First-principles data

rev-vdW-DF2 run on HgCl2 (Cmce) finished: volume = 29 A^3/atom [experimental value: HgCl2 (Pnma): volume = 27.37 Å³/atom (diffraction)]